Computed values

Within r²SCAN+U, cubic Ba₂MnTeO₆ (space group Fm-3m, No. 225) is found to have a max. atomic-sphere spin moment ms of 4.22 μ_B. Experiment gives Ba2MnTeO6 (Fm-3m) an ordered moment of 4.34 μB (for Mn, 2.1 K, neutron powder diffraction).

Within r²SCAN+U, orthorhombic Fr₂CoSiO₄ (space group Cmc2₁, No. 36) is found to have a max. atomic-sphere spin moment ms of 2.47 μ_B and an energy difference E_non-AM − EAM between the most stable non-altermagnetic and altermagnetic orders of -0.6 meV per magnetic atom.

Within r²SCAN+rVV10, rhombohedral Na₄CeY₃Se₈ (space group R-3m, No. 166) is found to have a max. atomic-sphere spin moment ms of 1.01 μ_B.

Within r2SCAN, monoclinic Bi₅Ru₂O₁₂ (space group C2/m, No. 12) is found to have a max. atomic-sphere spin moment ms of 1.24 μ_B.

Within r²SCAN+rVV10, trigonal Cs₂LiRuI₆ (space group P-3m1, No. 164) is found to have a max. atomic-sphere spin moment ms of 0.82 μ_B.

orthorhombic Na₂VAs₂ (space group Ibam, No. 72) was studied in r2SCAN, where its max. atomic-sphere spin moment ms equals 1.33 μ_B.

Within r2SCAN, orthorhombic VFe₂B₄ (space group Immm, No. 71) is found to have a max. atomic-sphere spin moment ms of 2.15 μ_B.

orthorhombic InCrS₃ (space group Cmc2₁, No. 36) was studied in r²SCAN+rVV10, where its max. atomic-sphere spin moment ms equals 2.79 μ_B and its energy difference E_non-AM − EAM between the most stable non-altermagnetic and altermagnetic orders equals -8.1 meV per magnetic atom.